{"compound": "magnesium metagermanate (MgGeO3)", "space_group": "P2_1/m", "system": "2D sheet, 2 layers", "method": "HSE06+D3", "electron affinity [eV]": 3.7}
{"compound": "palladium diselenide (PdSe2)", "space_group": "P2_1/c", "system": "substitutional Ag impurity at the Pd site (Ag_Pd), 1 in 12", "method": "hybrid DFT (HSE06)", "calculated gap between filled and empty levels [eV]": 0.000}
{"compound": "Zr2Ti2C3", "space_group": "C2/m", "system": "(001) surface, 15.8 Å film", "method": "DFT-PBEsol", "surface energy [J/m²]": 2.2}
{"compound": "ScIn2AlN4", "space_group": "R3m", "method": "WC", "remark": "doubtful", "hole mass (harmonic mean over directions) [m_e]": 0.604}
{"compound": "SiO2", "space_group": "Cc", "system": "Sb substituting for Si (site 2 of 2), 1 in 12", "method": "hybrid DFT (HSE06)", "substitution energy [eV]": 6.7}
{"compound": "ScZrZn2", "space_group": "Fm-3m", "method": "HSE12s+SOC", "calculated band gap [eV]": 0.0}
{"compound": "Ca4LaSe5", "space_group": "I4/mmm", "system": "(110) surface, 8.9 Å film", "method": "DFT-PBEsol", "density of states within about 0.2 eV of the Fermi level [states/eV per atom]": 0.193}
{"compound": "InGaSb2", "space_group": "Pmn21", "method": "HSEsol", "calculated band gap [eV]": 0.3, "observed": "Ga0.5In0.5Sb (alloy, F-43m): band gap = 0.43 eV"}
{"compound": "YAu2Al4Si", "space_group": "P4/nmm", "system": "substitutional Pt impurity at the Au site (Pt_Au) (5-fold site), 1 in 8", "method": "hybrid DFT (HSE06)", "substitution energy [eV]": -1.8}
{"compound": "Ba2BiTaO6", "space_group": "R-3", "system": "Nb substituting for Bi, 1 in 4", "method": "DD-RSH-CAM", "remark": "doubtful", "calculated widest gap near the Fermi level [eV]": 2.201, "observed": "Ba2BiTaO6 (R-3): band gap = 3.2 eV (film, 40 nm, optical absorption)"}
{"compound": "NiAs-type magnesium telluride", "method": "WC", "elastic constant C44 [GPa]": 22.75, "Poisson's ratio (Hill average)": 0.292, "longitudinal speed of sound in a polycrystal [km/s]": 4.134, "transverse speed of sound in a polycrystal [km/s]": 2.239, "elastic Debye temperature [K]": 249.8}
{"compound": "Y2Au2Bi", "space_group": "P4/mbm", "system": "(100) surface, 11.8 Å film", "method": "r2SCAN+D3(BJ)", "density of states within about 0.2 eV of the Fermi level [states/eV per atom]": 0.620}